Computed values

PBE predicts that Au1 Ba1 In2 [Cmcm, No. 63] has a density ρ of 7.98 g/cm³, a decomposition energy (negative if stable) of 19 meV per atom, a crystal binding energy relative to isolated atoms of 2.92 eV/atom and a DOS at the Fermi level of 0.53 per eV per atom.

r²SCAN+rVV10 gives Au6 Mg1 Sb1 [P4/mmm, No. 123] a bulk modulus K of 129 GPa.

r²SCAN+U gives FeO [P42/mmc] a max. atomic moment of 3.40 μ_B, a saturation magnetisation μ_0M_s of 0.00 T and a FM stabilisation energy against the most favourable competing order of -74.9 meV per magnetic atom. As measured, FeO (Fm-3m) has an ordered moment of 4.03 μB (for Fe, for the composition Fe₀.₉₉O, at 8 K, by neutron diffraction, on a powder).

r²SCAN+rVV10 predicts that Ba3 P14 [Pm, No. 6] has a formation energy of -0.5 eV/atom.

r²SCAN+rVV10 predicts that NbBr4 [Cc] (no spin) has a formation energy of -1.0 eV/atom.

HSE06 gives ordered Cs0.5Li1.5HgS2 [I-4m2, No. 119] a calculated direct gap Eg^dir of 2.25 eV.

PBE gives Cu1 Nd1 P2 Zn1 [P2/m, No. 10] (remark: 4f levels left out) a calculated band gap Eg of 0.0 eV.

r²SCAN+rVV10 gives Rb2NiH6 [Fm-3m] a formation energy of -0.3 eV/atom.

r2SCAN gives VMoReB6 [P3m1] a shear modulus of elasticity of 260 GPa and a Young's modulus of elasticity of 611 GPa.

r²SCAN+rVV10 predicts that At4 Cs2 I2 Te1 [I4/mmm, No. 139] has an average volume per atom of 46 Å³ per atom.

r²SCAN+U predicts that lithium cobalt arsenate [Pnma, No. 62] has an average volume per atom of 11 Å³ per atom.

r2SCAN predicts that BaAg5 [P6/mmm] has a shear modulus of elasticity of 16 GPa and a Young's modulus of elasticity of 44 GPa.

PBE gives Co2 I1 La2 [P6_3/mmc, No. 194] a magnetization M of 0.0 μB per atom.

r²SCAN+U gives F11 Mn4 [P1, No. 1] a max. atomic moment of 4.00 μ_B, a saturation magnetisation μ_0M_s of 0.92 T and a FM stabilisation energy against the most favourable competing order of 6.6 meV per magnetic atom.

PBE gives lithium metasilicate [Cmc2_1, No. 36] a bulk modulus K of 74 GPa.

HSE06 predicts that K3 Lu1 O6 [Cm, No. 8] has a calculated band gap Eg of 4.5 eV.